Simulation summary

At the r²SCANh level, Pb15Tm8CdSb8O48 (P1, No. 1) (remark: 4f levels left out) shows a calculated band-gap energy of 4.00 eV. At the r2SCAN meta-GGA level, NbPd9Cd2 (P4/mmm, No. 123) shows a volume per atom of 15.7 A^3/atom. According to r2SCAN meta-GGA, ScIrIn5 (P4/mmm, No. 123) has a formation energy from the elements of -0.39 eV/atom. According to r2SCAN meta-GGA, Nb18VGa11 (C2, No. 5) has a formation energy from the elements of -0.37 eV/atom. According to r2SCAN meta-GGA, TlZnPO4(001) surface (P2_1, No. 4) has an E_surf of 0.52 J m-2. According to the study of doping limits (r²SCAN, against HSE06's band edges), CuAu-ordered Ga0.5Al0.5As (P-4m2, No. 115) has a p-type doping limit relative to the valence band maximum of -0.49 eV and an n-type doping limit below the conduction band minimum of -0.28 eV. At the r2SCAN meta-GGA level, V2Si (Pnma) shows a G of 116 GPa and an E of 272 GPa. At the r2SCAN meta-GGA level, Sr2AlGe3 (Pnma, No. 62) shows a net magnetic moment μ of 0.00 Bohr magnetons per atom. At the PBEsol against the same mixture relaxed again level, Zr6CoGa2 (P-62m) (compare: mixture) shows a formation energy with respect to competing phases (PBEsol) of -38 meV/atom. According to r2SCAN meta-GGA, LaMg6Ge2 (P4/mmm, No. 123) has a formation energy from the elements of -0.34 eV/atom. At the r²SCANh level, cation-ordered wurtzite Zn3WN4 shows a formation energy from the elements of -0.42 eV/atom. At the HSE06 hybrid DFT level, ThOSe (P4/nmm, No. 129) shows a calculated band-gap energy of 1.57 eV. As measured, ThOSe (P4/nmm) has a band gap of 1.65 eV (single crystal, single-crystal optical absorption). According to r²SCAN+rVV10, Bi24NbSb7S48 (P1) has a theoretical density of 6.01 g/cc, an energy above the lowest-energy combination of other phases of 58 meV/atom and an atomization energy per atom of 3.34 eV/atom. At the r²SCAN+rVV10 level, PrMnO4 (I4_1/amd, No. 141) shows a theoretical density of 4.99 g/cc and an energy above the lowest-energy combination of other phases of -19 meV/atom. At the r²SCAN+rVV10 level, the (100) surface of Rb2Pt(CN)4 (Imma) shows an E_surf of 0.29 J m-2. At the r2SCAN meta-GGA level, KNaMg3O4 (P-1, No. 2) shows a volume per atom of 13.5 A^3/atom. At the r²SCAN+rVV10 level, Ba8As5Cl(110) surface (I-4, No. 82) (remark: may be polar) shows an E_surf of 0.64 J m-2. According to the study of a defect in DD-RSH-CAM (with r²SCAN's lattice and size correction), Ag on Cd's site in MgCdSi2P4 (I-4) has a donor ionisation energy EC − ED calculated with DD-RSH-CAM of 2.04 eV, a defect acceptor ionization energy EA − EV from DD-RSH-CAM of 0.71 eV and a distance of the deepest charge transition level from the closer band edge, calculated with DD-RSH-CAM of 0.71 eV. According to optB86b-vdW, PbPo (Fm-3m, No. 225) has a theoretical density of 9.47 g/cc and an energy above the lowest-energy combination of other phases of -117 meV/atom. In the lab, it shows a density of 9.6 g/cm³ (halite). According to HSE06 hybrid DFT, Ag2ZnGeTe4 (I-4, No. 82) has a calculated minimum direct energy gap of 0.88 eV. At the r2SCAN meta-GGA level, Gd4Sb3(100) surface (I-43d, No. 220) (remark: on the second side of (100), nearest to Gd) shows an EFS(H2 dissociation, adjacent fragments, r²SCAN) of -1.63 eV. According to r²SCAN+rVV10, Ba3P4(100) surface (Fdd2, No. 43) has an E_surf of 0.58 J m-2. According to r²SCAN+rVV10, Ir2S7 (Pmmn, No. 59) has a net magnetic moment μ of 0.00 Bohr magnetons per atom. At the r2SCAN meta-GGA level, SrInAlTe4(310) surface (P4/nbm, No. 125) shows an E_surf of 0.29 J m-2. According to r2SCAN meta-GGA, Sc3Ni2(02-21) surface (R-3, No. 148) (non-spin-polarized) has an E_surf of 1.44 J m-2. At the HSE06, as a correction to r²SCAN+rVV10 level, KGaSb4(001) surface (Pnma, No. 62) (remark: from the mean of two faces 1.3 eV apart) shows a HSE06 ionisation potential (IP) of 3.98 eV and a hybrid-functional (HSE06) electron affinity at the most stable facet of 3.22 eV. At the r2SCAN meta-GGA level, Hf4AlC3 (P6_3/mmc, No. 194) shows a volume per atom of 14.6 A^3/atom. At the r²SCAN+U level, Fe9Ga7O24(011) surface (P1, No. 1) shows an E_surf of 1.16 J m-2. According to r2SCAN meta-GGA, Fe7Co4Ga (C2/m, No. 12) has a G of 105 GPa and an E of 267 GPa. According to HSE06 hybrid DFT, Sn3WO6 (C2/c, No. 15) (carriers: electrons) has a smallest vertical energy difference, up to 5 eV, between the electron band and the next band near the conduction band edge in HSE06 of 0.04 eV. According to r2SCAN meta-GGA, Ru3Rh5 (Pmm2) has a net magnetic moment μ of 0.00 Bohr magnetons per atom. According to r²SCAN+rVV10, ilmenite-type ZnTiO3 (R-3, No. 148) has a formation energy from the elements of -2.71 eV/atom. Experimentally, it has a formation enthalpy of -309.1 kcal/mol (298 K).